PBEsol run on MgLi2GeS4 (space group I-42m, tetragonal), on the lattice of MgLi2SnS4 finished: hole effective mass mh* harmonically averaged over directions = 1.594 m_e, arithmetic mean of the Voigt and Reuss shear moduli = 17.83 GPa, polycrystalline Young's modulus (Hill) = 45.26 GPa, elastic modulus C11 = 53.31 GPa, elastic modulus C12 = 30.77 GPa
HISS run on Li7Al (space group P-1, triclinic) finished: electronic DOS in a window of about ±0.2 eV centered on the Fermi energy = 0.282 states/eV per atom, arithmetic mean of the Voigt and Reuss shear moduli = 9.73 GPa, polycrystalline Young's modulus (Hill) = 24.93 GPa, ν (Hill average) = 0.282, longitudinal sound velocity vl (polycrystalline) = 6.173 km/s, vt (polycrystal) = 3.403 km/s
PET-OMAD-S (machine-learned potential) run on HfTa3Si2C6 (space group P3m1, trigonal) finished: volume per atom = 13.1 Å³/atom
PBEsol run on Fe5Pt2PdNi2 (space group P4/mmm, tetragonal), +1.2% biaxial strain in the (100) plane finished: electronic DOS in a window of about ±0.2 eV centered on the Fermi energy = 0.720 states/eV per atom, spin polarization around the Fermi energy = -49.52 %, highest spin magnetic moment among all atomic sites = 2.787 Bohr magnetons, mean in-plane normal stress in the tension-positive convention = 5.036 GPa
HSEsol+SOC run on NaBa4Ta3O12 (space group Im-3m, cubic), +3% shear strain between [110] and [001] finished: theoretical bandgap = 4.40 eV
HSE06@PBE run on ordered In0.75Al0.25P0.75As0.25 (space group Cm, monoclinic), +1.2% biaxial strain in the (010) plane finished: theoretical lowest direct band-gap energy E_dir = 1.386 eV
r2SCAN run on Al2GeSe (space group I-42d, tetragonal), -2.4% biaxial strain in the (001) plane, other dimensions held finished: hole effective mass mh* harmonically averaged over directions = 0.479 m_e, elastic strain energy = 13.13 meV per atom, mean in-plane normal stress in the tension-positive convention = -3.814 GPa
PBEsol+SOC run on InMn2Rh3 (space group P4/mmm) finished: electronic DOS in a window of about ±0.2 eV centered on the Fermi energy = 0.617 states/eV per atom, highest spin magnetic moment among all atomic sites = 3.419 Bohr magnetons, magnitude of the largest atomic orbital magnetic moment = 0.028 Bohr magnetons
LDA run on NbMoIr6 (space group P-6m2, hexagonal) finished: electronic DOS in a window of about ±0.2 eV centered on the Fermi energy = 0.497 states/eV per atom
B3PW91 run on rhombohedral KNbO3 (space group R3m, rhombohedral), +2% biaxial strain in the (10-10) plane, other dimensions held finished: theoretical lowest direct band-gap energy E_dir = 4.924 eV
LDA run on YSn3 (space group Pm-3m, cubic), on the lattice of USn3 finished: electronic DOS in a window of about ±0.2 eV centered on the Fermi energy = 0.533 states/eV per atom, Fermi-surface average of vF = 7.430 10⁵ m/s
r2SCAN run on Be3Hg3SeTe5 (space group P3m1), -1% uniaxial strain along [0001] (remark: doubtful: the gap is so narrow that the bands may be crossed or inverted) finished: theoretical bandgap = 0.06 eV
EAM (force field) run on Fe7Ni (space group P2/m, monoclinic) finished: softest optical mode frequency at q = 0 (negative if unstable) = 73.46 cm^-1
r2SCAN+D3(BJ) run on C8H4As2 (space group P2_1/c, monoclinic), at 4 GPa finished: hole effective mass mh* harmonically averaged over directions = 0.699 m_e
OFR2 run on Y5CuIn4 (space group P4/mmm, tetragonal) (remark: doubtful: it includes the strain energy of another functional's geometry) finished: ΔEf = -0.51 eV atom⁻¹
PET-OMat-S (machine-learned potential) run on PtPdPb4 (space group P4/mmm, tetragonal) finished: elastic modulus C44 = 7.24 GPa, ν (Hill average) = 0.403, longitudinal sound velocity vl (polycrystalline) = 2.543 km/s, vt (polycrystal) = 1.025 km/s, Debye temperature from elastic wave velocities = 115.8 K
revTPSS run on ordered Ge0.5Sn0.5S1.25Se0.75 (space group P3m1, trigonal), at 2 GPa (remark: doubtful: the gap is so narrow that the bands may be crossed or inverted) finished: theoretical bandgap = 0.07 eV
PET-MAD-S 1.6 (machine-learned potential) run on wurtzite HgS (space group P6_3mc, hexagonal) (remark: doubtful: it includes the strain energy of another functional's geometry) finished: relative energy E_rel (reference: P3221 structure) = 36.42 meV per atom
non-SCC DFTB (tight binding) run on 3C-SiC (space group F-43m) finished: volume per atom = 10.5 Å³/atom [measured: volume = 10.35 Å³/atom (diffraction)]
PBEsol run on AuPbSeF (space group P4/nmm, tetragonal) finished: softest optical mode frequency at q = 0 (negative if unstable) = -70.37 cm^-1
MGGAC run on Pu4As3P (space group Pm-3m), +1.5% biaxial strain in the (001) plane finished: electronic DOS in a window of about ±0.2 eV centered on the Fermi energy = 0.742 states/eV per atom, spin polarization around the Fermi energy = 83.81 %, highest spin magnetic moment among all atomic sites = 4.928 Bohr magnetons
PET-OMAD-S (machine-learned potential) run on In4GaScAs6 (space group Pmm2, orthorhombic) finished: ΔEf = -0.30 eV atom⁻¹
LDA run on AlBN2 (space group P3m1, trigonal), -0.75% biaxial strain in the (0001) plane finished: elastic strain energy = 1.685 meV per atom, mean in-plane normal stress in the tension-positive convention = -4.578 GPa
r2SCAN run on CH6BF4N3 (space group R3m), at 3 GPa finished: average electron effective mass = 2.09 m_e